DFT results

When Pb2SnO4 (space group P4_2/mbc) is calculated with DFT (r2SCAN), the K0 is 58 GPa. In the lab, Pb2SnO4 (orthorhombic ambient phase, Pbam) shows a bulk modulus of 36 GPa (high-pressure powder X-ray diffraction).

When Sc4HfAl3 (space group P4/mmm) is calculated with DFT (r2SCAN), the plasma energy ħω_p is 3.23 eV, the RMS Fermi velocity is 3.78 ×10⁵ m/s, the product of resistivity and mean free path is 19.4 ×10⁻¹⁶ Ω m², the minimum plasma frequency is 1.73 eV, the Drude plasma energy (maximum over directions) is 3.76 eV and the ρλ product along the best axis is 14.7 ×10⁻¹⁶ Ω m².

We ran r2SCAN+U on Sr2LaMn2O7 (space group I4/mmm) and found that its number of 2p electrons per oxygen atom in filled states is 5.1 and its EF-referenced center of mass of the occupied O 2p partial DOS is -3.70 eV.

We ran DFT (r2SCAN) on ZrRhPtIn (space group F-43m) and found that its electronic DOS at the Fermi energy is 0.56 per eV per atom.